Calculated properties

With optB86b-vdW, we obtain for CaLaY2Te4 (P2/m) a density of states within about 0.4 eV of the Fermi energy of 0.563 states/eV per atom.
With GAM, we obtain for Hf₂MgB₆ (P6/mmm, hexagonal) an enthalpy of formation of -0.6 eV atom⁻¹.
Calculations on Nb₅Si₃ (I4/mcm, tetragonal) (pressure: 4 GPa) with MACE-MPA-0 (machine-learned potential) yield a V/N of 16 Å^3/atom. In the lab, Nb5Si3 (I4/mcm) at ambient pressure shows a volume of 15.91 Å³/atom (diffraction).
Calculations on Sn2Pb3Si3 (Amm2) (-1.5% biaxial strain in the (001) plane) with PET-MAD-S 1.6 (machine-learned potential) yield a V/N of 31 Å^3/atom.
With DFT (r2SCAN), we obtain for AcLaBa₂O₄I₂ (Amm2, orthorhombic) an energy at which optical absorption first reaches 10 per micrometre of 4.926 eV, a reflectance R at λ = 589 nm of 12.45 %, an optical constant n at 589 nm of 2.090, a k (589 nm) of 0.000, an optical constant n at 193 nm of 2.495 and a k (193 nm) of 1.490.
With hybrid DFT (HSE06), we obtain for Sr2MgMoO6 (P-1) a calculated energy gap of 3.6 eV. Experimentally, it has an optical gap of 2.7 eV (at room temperature, from the onset of optical absorption).
Calculations on Tl4MnSnF12 (R-3m) (-1% biaxial strain in the (0001) plane) with DFT (PBEsol) yield a net spin moment of 0.2 μ_B/atom.
Calculations on AuCsO (Cmcm, orthorhombic) with N12 yield an effective mass of electrons of 1.09 m_0.
With LC-ωPBE, we obtain for Mg₅ZnSe₄Te₂ (P3m1, trigonal) a calculated energy gap of 6.5 eV.
Calculations on Ga₄NPAs₂ (P4̄m2, tetragonal) with DFT (PBEsol) yield an elastic stiffness constant C44 of 61.60 GPa, a Poisson's ratio from the Hill-averaged bulk and shear moduli of 0.264, an empirical-model Hv of 7.461 GPa, an aggregate compressional wave velocity V_P of 5.425 km/s, a transverse sound velocity v_t of the polycrystalline aggregate of 3.071 km/s and a Debye temperature (elastic) of 382.6 K.
Calculations on urea (CH4N2O) (P-421m) (at 2 GPa) with HSE06+D3 yield a calculated energy gap of 6.8 eV. As measured, CH4N2O (P-421m) at ambient pressure has an optical gap of 6.18 eV (optical data).
Calculations on AgTiHf (I4mm, tetragonal) with RPA@r2SCAN yield an enthalpy of formation of -0.1 eV atom⁻¹.
With DFT (PBEsol), we obtain for GaAl₃Ca₂Se₈ (Pm, monoclinic) an enthalpy of formation of -1.1 eV atom⁻¹.
Calculations on V₂Ti₂SiGe (I4mm, tetragonal) with PET-OMat-S (machine-learned potential) yield a V/N of 15 Å^3/atom.
Calculations on LiI (P63/mmc) with vdW-DF-C09 yield an enthalpy of formation of -1.7 eV atom⁻¹. As measured, LiI (cubic, Fm-3m) has a formation enthalpy of -270.3 kJ/mol (298 K).
With DFT (PBEsol), we obtain for AuWZr₂ (P4/mmm, tetragonal) an incompressibility of 159 GPa.